DFT results

We ran rev-vdW-DF2 on ordered HgSe₀.₅Te₀.₅ [P3m1] ([112̄0] axis strained uniaxially by +3%) and found that its wavenumber of the lowest-lying optical phonon at the Brillouin zone centre (negative if imaginary) is 17.31 cm^-1.
When ordered PbS₀.₅Se₀.₅ [P4/mmm] ([001] axis strained uniaxially by +2%) is calculated with PBEsol, the average Poisson strain is -0.182 %.
We ran r2SCAN on N₈Nb₅Ta₂V [P3m1] and found that its electronic density of states near the Fermi level (within about 0.4 eV) is 0.354 states/eV per atom.
We ran PBEsol on rutile VO2 [P42/mnm] and found that its electronic density of states near the Fermi level (within about 0.2 eV) is 0.504 states/eV per atom, its spin polarization around the Fermi energy is 84.05 % and its highest spin magnetic moment among all atomic sites is 1.015 μ_B.
When ordered Zr₀.₅Ti₀.₅Se₂ [P2/m] ((100) plane strained biaxially by -1.5%) is calculated with r2SCAN+D3(BJ), the energy relative to the unstrained structure is 5.083 meV atom⁻¹ and the ⟨σ∥⟩ (tension positive) is -2.148 GPa.
Experimentally, CaGa2 (P63/mmc) has a formation enthalpy of -116 kJ/mol (give or take 0.05, at 298 K, by liquid-gallium solution calorimetry). When CaGa₂ [P6/mmm] (initial symmetry P3̄m1) is calculated with PBE (remark: doubtful: it includes the strain energy of another functional's geometry), the ΔHf is -0.5 eV/atom.
When rock salt indium antimonide [Fm3̄m] (uniaxial strain ∥ [111]: +1%, transverse dimensions constant) is calculated with PET-MAD-S 1.6 (machine-learned potential), the energy relative to the unstrained structure is 0.584 meV atom⁻¹ and the applied uniaxial stress (σ > 0 for tension) is 0.689 GPa.
In experiments on unstrained Al2Cu (θ, I4/mcm), the density is 4.36 g/cm³. When Al₂Cu [P3̄m1] ((112̄0) plane strained biaxially by +3%) is calculated with PBEsol, the unit-cell edge length a is 2.888 Å, the c lattice constant is 6.348 Å, the crystallographic density Dx is 4.383 g/cm3, the mean NN distance is 2.581 Å, the shortest Cu–X distance (X in the first shell) is 2.581 Å and the longest Cu–X distance (X = first-shell neighbor) is 2.888 Å.
We ran PBE on a free-standing 2D crystal of germanium selenide (GeSe) (in-plane strain: +1.5%, biaxial) and found that its electron effective mass is 0.23 m₀.
Experiment gives SiC (F-43m) a longitudinal speed of sound of 11.2 km/s (cubic) and a Debye temperature of 1200 K (3C, 300 K). Experiment gives SiC (phase not stated) a transverse speed of sound of 7.27 km/s. When 3C-silicon carbide [F4̄3m] is calculated with PBE, the longitudinal acoustic velocity (polycrystalline average) is 12.06 km s⁻¹, the isotropic aggregate VS is 7.668 km s⁻¹ and the Debye temperature derived from elastic moduli is 1147 K.
When Fe3Co2Ni [P-3m1] (+2.25% biaxial strain in the (0001) plane) is calculated with PBE, the net magnetic moment μ is 2.1 μ_B/atom.
When RhCo3 [Cmmm] (+0.8% biaxial strain in the (010) plane) is calculated with PBE, the longest Co–X distance (X = first-shell neighbor) is 2.606 Å and the lattice strain Δd/d0 of the (010) planes is -0.994 %.
When ordered In₂Hf₀.₅Zr₀.₅SiO₇ [Cm] is calculated with LDA, the ΔHf is -2.7 eV/atom.
Experiment gives H2NiO2 (beta, brucite type, P-3m1) at ambient pressure an ordered moment of 2 μB (powder, for Ni, neutron diffraction). We ran B3LYP on H₂NiO₂ [P3̄m1] (at 1 GPa) and found that its highest spin magnetic moment among all atomic sites is 1.686 μ_B.
When cesium lead iodide dibromide (CsPbIBr₂) [P4/mmm] is calculated with SevenNet-l3i5 (machine-learned potential), the volume per atom is 46 Å³ per atom.
We ran SevenNet-0 (machine-learned potential) on La2WO6 [P212121] (-1% uniaxial strain along [010]) and found that its energy relative to the unstrained structure is 0.501 meV atom⁻¹ and its applied uniaxial stress (σ > 0 for tension) is -1.044 GPa.
We ran PBE on HgCdSnSe2S2 [C2] and found that its electron effective mass is 0.14 m₀.
We ran PBE+D3(BJ) on Ga₃In₉S₅Se₆Te [P31m] ((0001) plane strained biaxially by -1%) and found that its volume per atom is 27 Å³ per atom.
In experiments on La4Rh3 (I-43d), a = 8.922 Å (anti-Th3P4 type, 41.5 to 42.5 at% Rh, X-ray diffraction). When La4Rh3 [I-43d] is calculated with r2SCAN, the unit-cell edge length a is 8.986 Å, the crystallographic density Dx is 7.912 g/cm3, the mean NN distance is 2.845 Å, the shortest La–X distance (X in the first shell) is 2.845 Å and the longest La–X distance (X = first-shell neighbor) is 2.845 Å.
When HgS (P3121) is measured, the highest zone-centre phonon is 342 cm⁻¹ (Raman and infrared spectroscopy). We ran CHGNet 0.3.0 (machine-learned potential) on mercury sulfide (HgS) [P6₃mc] (remark: without LO-TO splitting) and found that its maximum zone-center phonon frequency (no LO-TO splitting) is 275 cm^-1.
When scandium arsenate (ScAsO₄) [I4̄] is calculated with r2SCAN, the elastic stiffness constant C33 is 26.17 GPa, the elastic stiffness constant C44 is 2.22 GPa, the Poisson's ratio (Hill) is 0.215, the longitudinal acoustic velocity (polycrystalline average) is 2.724 km s⁻¹, the isotropic aggregate VS is 1.640 km s⁻¹ and the Debye temperature derived from elastic moduli is 191.2 K.
When TaNb3VN5 [Cm] (-1.2% biaxial strain in the (001) plane) is calculated with r2SCAN, the electronic density of states near the Fermi level (within about 0.2 eV) is 0.096 states/eV per atom, the energy relative to the unstrained structure is 7.066 meV atom⁻¹ and the ⟨σ∥⟩ (tension positive) is -8.913 GPa.
We ran PBEsol on a sheet of HfSeO (+0.5% biaxial strain in its plane) and found that its energy relative to the unstrained structure is 0.726 meV atom⁻¹ and its average in-plane stress (tensile positive) is 0.781 N/m.
We ran LDA on ordered InP₀.₇₅As₀.₂₅ [I4̄2m] and found that its bulk elastic modulus is 68 GPa.